Calculated properties

1. Sr2Ag2ZrSe4S (space group Cm): evGW@r2SCAN calculated E_gap 1.32 eV
2. Mn3FePd4 (space group P4/mmm): PBEsol+DMFT (remark: not the ground state) calculated E_gap 0.00 eV
3. LuSe5 (space group Cmcm), +3% biaxial strain in the (010) plane, other dimensions held: optB88-vdW calculated E_gap 0.00 eV
4. wurtzite MgSe (space group P63mc), -1.5% uniaxial strain along [1-100]: GW (G0W0 from PBE) calculated E_gap 4.19 eV [experiment: unstrained MgSe (zinc blende, F-43m): band gap 4.05 eV (300 K)]
5. Ti3Fe2Pd (space group P4/mmm): HSE06 hybrid DFT calculated E_gap 0.00 eV
6. γ-MnS (space group P63mc), at 6 GPa: HSE12s (remark: not the ground state) calculated E_gap 0.00 eV
7. CCl2Se4 (space group Pna21): HSE06+D3 calculated E_gap 2.61 eV
8. Rb2LaBiSe4 (space group P2/m), at 1 GPa: HSE06 hybrid DFT calculated E_gap 2.41 eV
9. NaYIn2Br6 (space group R3): WC calculated E_gap 3.16 eV
10. AgInSe2 (space group P42/m), -0.5% uniaxial strain along [100]: DD-r2SCANH calculated E_gap 3.96 eV [experiment: unstrained AgInSe2 (chalcopyrite, I-42d): band gap 1.24 eV]
11. Li2MoF6 (space group P312), -1.5% biaxial strain in the (0001) plane, other dimensions held: WC calculated E_gap 0.00 eV
12. PbTaNbV2O11 (space group R3m), +2% biaxial strain in the (0001) plane: HSE06 hybrid DFT calculated E_gap 3.83 eV
13. MnFeSi2 (space group P21): OFR2 calculated E_gap 0.00 eV
14. Sc2FeAl4Sn2 (space group I4/mmm): HSEsol calculated E_gap 0.00 eV
15. Fr4NaAg3S4 (space group C2/m), at 1 GPa: revTPSS calculated E_gap 1.86 eV
16. CsCaSbCl6 (space group P312), +1% biaxial strain in the (0001) plane, other dimensions held: r2SCAN meta-GGA calculated E_gap 3.89 eV
17. FeSnPb (space group Ima2), spins ferromagnetic: HSE06 hybrid DFT calculated E_gap 0.00 eV
18. C2H6N10S2 (space group P-1), +0.5% biaxial strain in the (001) plane: r2SCAN+D3(BJ) calculated E_gap 2.50 eV
19. SrSnSe3 (space group Pm-3m): DFT (PBEsol) calculated E_gap 0.00 eV
20. SrAg2CuF8 (space group I-4): r2SCAN meta-GGA calculated E_gap 0.00 eV
21. C10H6Ga2F4N4 (space group C2/m), +1.5% uniaxial strain along [001]: DFT-LDA calculated E_gap 3.76 eV
22. GeSiO3 (space group P2/c): DFT-LDA calculated E_gap 3.29 eV
23. Ti5WRu4 (space group P4/mmm), at 4 GPa: WC calculated E_gap 0.00 eV
24. Pb4SnSe5 (space group R-3m): HSE06 hybrid DFT calculated E_gap 0.52 eV
25. Mg2AgAlTe4 (space group I-42m), -1.5% biaxial strain in the (100) plane: evGW@r2SCAN calculated E_gap 3.31 eV
26. Be5Fe (space group F-43m): HSE06 hybrid DFT calculated E_gap 0.00 eV
27. Ti4Ru3Cu (space group C2/m): BEEF-vdW calculated E_gap 0.00 eV
28. Mn2Rh3Ge (space group P63/mmc): HSE06 hybrid DFT (remark: not the ground state) calculated E_gap 0.00 eV
29. InGaZnO4 (space group R3m): DFT (PBEsol) calculated E_gap 1.15 eV [experiment: InGaZnO4 (R-3m): band gap 3.27 eV (powder, optical gap)]
30. Zr2W3Ni (space group C2), at 8 GPa: r2SCAN meta-GGA calculated E_gap 0.00 eV
31. CdZn3S2Te2 (space group R3m): vdW-DF-cx calculated E_gap 0.00 eV
32. Sn2GeCdSe4 (space group Pm): rVV10 calculated E_gap 0.00 eV